Simulation summary

Task: estimate the r2SCAN meta-GGA result for rhombohedral TiVMo2O6 in #146 (+2.4% biaxial strain in the (0001) plane) (remark: doubtful: the cells may be in different spin or electronic states, so their differences needn't come from the stated change).
Answer: magnetization M 0.52 μB per atom

Task: estimate the PET-OMAD-S (machine-learned potential) result for monoclinic TiY3N4 in #6.
Answer: V/N 15.4 Å3/atom

Q: What does PET-OMat-S (machine-learned potential) give for trigonal CaCo2O6 in #162 (+1.5% uniaxial strain along [11-20]) (remark: without LO-TO splitting)?
A: The highest phonon wavenumber at q = 0 (without LO–TO splitting) is 627 cm⁻¹.

Q: What does OFR2 give for cubic MnIn in #221 (remark: not the ground state)?
A: The V/N is 17.8 Å3/atom.

Task: estimate the r2SCAN meta-GGA result for cubic Cd4In6O12Te in #217.
Answer: average electron effective mass 0.19 mₑ

Task: estimate the rVV10 result for YCoH6 in R-3m.
Answer: C13 42.25 GPa, C33 137.8 GPa, C44 39.94 GPa, Poisson's ratio (Hill) 0.245, longitudinal sound velocity vl (polycrystalline) 5.960 km s⁻¹ and vt (polycrystal) 3.465 km s⁻¹

Q: What does r2SCAN meta-GGA give for trigonal Mn2CoPt9 in #164 (remark: not the ground state)?
A: The density of states within about 0.4 eV of the Fermi energy is 0.757 states/eV per atom, the spin polarisation near the Fermi level is -4.35 %, the arithmetic mean of the Voigt and Reuss shear moduli is 86.75 GPa, the Hill-averaged Young's modulus is 231.4 GPa, the C11 is 374.2 GPa and the C12 is 169.8 GPa.

Q: What does HSE06 hybrid DFT give for rhombohedral Na3ScCl6 in #148?
A: The calculated band gap is 5.75 eV.

Q: What does G0W0+BSE give for trigonal CsAgSnCl6 in #149?
A: The ground-state direct-exciton binding energy is 1.540 eV and the index of refraction at 589 nm (excitons included) is 1.663.

Q: What does DFT-LDA give for tetragonal CuAl3As2Se2 in #115?
A: The compression modulus is 78 GPa.

Task: estimate the DFT (PBEsol) result for trigonal TlGa4AlSb6 in #156.
Answer: arithmetic mean of the Voigt and Reuss shear moduli 25.17 GPa, Hill-averaged Young's modulus 64.38 GPa, C11 84.85 GPa, C12 32.16 GPa, C13 27.54 GPa and C33 92.31 GPa

Task: estimate the vdW-DF2 result for monoclinic PbBrI in #11 (+2% biaxial strain in the (100) plane).
Answer: calculated lowest direct band-gap energy E_dir 2.415 eV

Q: What does DFT (PBEsol) give for monoclinic Na3Ti2CoO6 in #12?
A: The largest single-site spin moment (m_max) is 2.114 μB and the energy of mixing ΔE_mix (reference states: NaCoO2 and NaTiO2, both in space group R-3m) is -93.13 meV per atom.

Task: estimate the optB88-vdW result for tetragonal YAu5 in #123.
Answer: density of states within about 0.2 eV of the Fermi energy 0.325 states/eV per atom

Task: estimate the N12 result for YAuZnAl2 in I4mm.
Answer: density of states within about 0.2 eV of the Fermi energy 0.414 states/eV per atom

Q: What does DFT-LDA give for tetragonal BaScSi in #129?
A: The E_form is -0.53 eV atom⁻¹.

Task: estimate the DFT (PBEsol) result for A15 V3Sb (remark: without LO-TO splitting).
Answer: highest phonon wavenumber at q = 0 (without LO–TO splitting) 279 cm⁻¹

Task: estimate the AM05 result for Sr2ZnO2Cl2 in C2/m.
Answer: direction-averaged hole mass mh (harmonic mean) 2.041 mₑ

Task: estimate the HSE06 hybrid DFT result for CsRbO in F-43m.
Answer: average electron effective mass 0.36 mₑ

Task: estimate the DFT (PBEsol) result for orthorhombic ScVO4 in #63.
Answer: compression modulus 87 GPa
Experiment gives ScVO4 (zircon, I41/amd) a bulk modulus of 178 GPa (300 K, high-pressure powder XRD).

Task: estimate the r2SCAN meta-GGA result for monoclinic Sn5GeSi4C2 in #8 (+1% biaxial strain in the (001) plane) (remark: without LO-TO splitting).
Answer: highest phonon wavenumber at q = 0 (without LO–TO splitting) 773 cm⁻¹

Q: What does DFT-LDA give for trigonal Hf2Ta3VC6 in #164?
A: The density of states within about 0.4 eV of the Fermi energy is 0.329 states/eV per atom.

Q: What does r²SCAN+D3(BJ) give for rhombohedral BaIr in #166 (at 2 GPa)?
A: The V/N is 32.4 Å3/atom.

Task: estimate the DFT-LDA result for tetragonal Ti3Ir2Pt in #123 (-1.2% biaxial strain in the (001) plane).
Answer: calculated band gap 0.00 eV